Calculated properties

tetragonal AlBCu2Te4 (#82) / hybrid DFT (HSE06) / atomic volume 24.6 Å^3/atom
TaW (Pm-3m) / DFT (r2SCAN) / atomic volume 16.8 Å^3/atom
Ba2Cu2ThS5 (C2/m) / DFT (r2SCAN) / atomic volume 24.0 Å^3/atom [experimental value: volume 23.49 Å³/atom (100 K, diffraction)]
hexagonal Cs2Nb3Sb3 (#187) / r²SCAN+rVV10 / atomic volume 34.0 Å^3/atom
orthorhombic Ga2GeO5 (#62) / hybrid DFT (HSE06) / atomic volume 12.0 Å^3/atom
orthorhombic AlCu3Si2Tb3 (#36) / DFT (r2SCAN) / atomic volume 19.0 Å^3/atom
TlBa2NbO6 (Fm-3m) / hybrid DFT (HSE06) / atomic volume 14.8 Å^3/atom
BeGeTeO6 (P42nm) / r²SCAN+rVV10 / atomic volume 9.3 Å^3/atom